Calculations on BeZn3Te4 [I-42m] (+2% biaxial strain in the (001) plane) with DSH yield a computed smallest direct gap of 2.907 eV.
In the lab, Cs2AgBiBr6 (Fm-3m) shows a smallest direct gap of 2.5 eV (film, optical absorption). With r2SCAN, we obtain for cesium silver bismuth bromide double perovskite (at 1 GPa) a computed smallest direct gap of 2.698 eV.
With DD-r2SCANH, we obtain for oxygen difluoride [I41/amd] a computed smallest direct gap of 12.28 eV.
With PBEsol+D3, we obtain for SrLaAuSTe2 [Cmcm] (-0.8% biaxial strain in the (001) plane) a computed smallest direct gap of 0.780 eV.
Calculations on SrMg2H6 [P-31m] (-2.25% biaxial strain in the (11-20) plane, other dimensions held) with HISS yield a computed smallest direct gap of 4.460 eV, an energy relative to the unstrained cell of 3.994 meV/atom and a mean in-plane stress, positive in tension of -2.298 GPa.
With HISS+SOC, we obtain for Ga4PAs2Sb [I-42m] a computed smallest direct gap of 1.488 eV.
Experiment gives unstrained V2O5 (Pmmn) a smallest direct gap of 2.3 eV (powder, diffuse reflectance). Calculations on α-V2O5 [Pmmn] (+4.5% uniaxial strain along [010], other dimensions held) with PBE0 (remark: doubtful: it relaxed to a cell whose proportions differ from the given one's by over 8%) yield a computed smallest direct gap of 4.774 eV and a uniaxial stress, positive in tension of 7.517 GPa.
Calculations on TaRhSn [F-43m] with N12-SX yield a computed smallest direct gap of 2.310 eV.
Calculations on GeTiO4 [C2221] (on the lattice of GeSiO4) with HSE03 yield a computed smallest direct gap of 5.686 eV.
Calculations on AlB2N3 [Cm] (at 16 GPa) with HSE06 yield a computed smallest direct gap of 4.519 eV.
Experimentally, ZnTe (F-43m) at ambient pressure has a band gap of 2.26 eV (bulk). With r2SCAN, we obtain for zinc telluride [P63mc] (at 1 GPa) a computed smallest direct gap of 1.898 eV.
Calculations on Cs2SCl6 [Fm-3m] with vdW-DF-C09 yield a computed smallest direct gap of 2.224 eV.